First-principles data

MnPd3O8 in P2/m by r2SCAN meta-GGA (remark: the magnetic order is undecided) → largest atomic moment 2.45 μB, magnetisation 0.00 T, lead of parallel spins over the best other order -7 meV per magnetic atom
CaCrP2O7 in P-1 by HSE06 hybrid DFT (remark: the magnetic order is undecided) → largest atomic moment 3.12 μB, magnetisation 0.00 T
CrSi in P213 by r2SCAN meta-GGA (remark: the magnetic order is undecided) → largest atomic moment 2.04 μB, magnetisation 0.28 T, size of the spin polarisation at Fermi level 6 %, lead of parallel spins over the best other order -21 meV per magnetic atom
Fe5Mn3 in Cmmm by r2SCAN meta-GGA → largest atomic moment 3.41 μB, magnetisation 1.87 T, size of the spin polarisation at Fermi level 55 %, lead of parallel spins over the best other order -79 meV per magnetic atom
Mg2VO3 in C2/m by r2SCAN+U → largest atomic moment 2.19 μB, magnetisation 0.00 T, lead of parallel spins over the best other order -202 meV per magnetic atom
H6Ni2Th in P-62m by r2SCAN meta-GGA (remark: the magnetic order is undecided) → largest atomic moment 0.22 μB, magnetisation 0.00 T, size of the spin polarisation at Fermi level 0.00 %, lead of parallel spins over the best other order 0.0 meV per magnetic atom
CaCu3O12Ru4 in Im-3 by r2SCAN meta-GGA → largest atomic moment 0.95 μB, magnetisation 0.29 T, size of the spin polarisation at Fermi level 100 %
Co4Fe3Si in P4/mmm by r2SCAN meta-GGA → largest atomic moment 3.15 μB, magnetisation 2.03 T, size of the spin polarisation at Fermi level 13 %, lead of parallel spins over the best other order 193 meV per magnetic atom
double perovskite Ca2InO6Os by r2SCAN meta-GGA → largest atomic moment 1.38 μB, magnetisation 0.00 T, lead of parallel spins over the best other order -16 meV per magnetic atom
BiO6Sr3 in R-3 by r2SCAN meta-GGA → largest atomic moment 0.17 μB, magnetisation 0.07 T, size of the spin polarisation at Fermi level 100 %, lead of parallel spins over the best other order 12 meV per magnetic atom
inverse Heusler CoFe2Si by r2SCAN meta-GGA → largest atomic moment 2.81 μB, magnetisation 1.42 T, size of the spin polarisation at Fermi level 15 %, lead of parallel spins over the best other order 127 meV per magnetic atom; vs experiment: saturation moment per atom 1.22 μB (polycrystal, 5 K, SQUID magnetometry at 5 T)
Li4Mn3O8 in R-3m by r2SCAN+U (remark: the magnetic order is undecided) → largest atomic moment 2.63 μB, magnetisation 0.76 T, lead of parallel spins over the best other order 0.0 meV per magnetic atom
cubic spinel CoFe2O4 by r2SCAN+U → largest atomic moment 4.00 μB, magnetisation 1.08 T, lead of parallel spins over the best other order -93 meV per magnetic atom; vs experiment: saturation magnetisation 0.534 T (spinel, 298 K)
V4Si4O13 in P-1 by r2SCAN+U+rVV10 → largest atomic moment 2.19 μB, magnetisation 0.00 T, lead of parallel spins over the best other order -11 meV per magnetic atom
Cr3GaN in P-4m2 by r2SCAN meta-GGA → largest atomic moment 2.43 μB, magnetisation 0.00 T, size of the spin polarisation at Fermi level 0.00 %, lead of parallel spins over the best other order -235 meV per magnetic atom
BaSr2Y2Cu2PtO10 in Cm by r2SCAN+U → largest atomic moment 0.64 μB, magnetisation 0.00 T, lead of parallel spins over the best other order -3 meV per magnetic atom
MnS6Ti2 in P-3m1 by r2SCAN meta-GGA (remark: the magnetic order is undecided) → largest atomic moment 3.06 μB, magnetisation 0.20 T, lead of parallel spins over the best other order 0.0 meV per magnetic atom
Cr3Cu3Te8 in R-3m by r2SCAN meta-GGA → largest atomic moment 3.06 μB, magnetisation 0.00 T, size of the spin polarisation at Fermi level 0.00 %, lead of parallel spins over the best other order -14 meV per magnetic atom
Li7W5O16 in P1 by r2SCAN+U → largest atomic moment 0.61 μB, magnetisation 0.00 T, lead of parallel spins over the best other order -15 meV per magnetic atom
perovskite O3PrV by r2SCAN meta-GGA (remark: 4f moments left out) → largest atomic moment 1.43 μB, magnetisation 0.00 T
MnS8Ta4 in P6_3/mmc by r2SCAN meta-GGA → largest atomic moment 4.12 μB, magnetisation 0.19 T, size of the spin polarisation at Fermi level 17 %, lead of parallel spins over the best other order 10 meV per magnetic atom; vs experiment: Mn0.25TaS2 (alloy): ordered moment 4.2 μB (for Mn, 4.2 K)
FeMnO6Y2 in P2_1/c by r2SCAN+U → largest atomic moment 3.89 μB, magnetisation 0.00 T, lead of parallel spins over the best other order -80 meV per magnetic atom
Ca2MnPt2 in Immm by r2SCAN meta-GGA → largest atomic moment 4.08 μB, magnetisation 0.00 T, size of the spin polarisation at Fermi level 0.00 %, lead of parallel spins over the best other order -37 meV per magnetic atom
CaO8V3 in C2/m by r2SCAN+U (remark: the magnetic order is undecided) → largest atomic moment 0.78 μB, magnetisation 0.07 T, lead of parallel spins over the best other order -0.1 meV per magnetic atom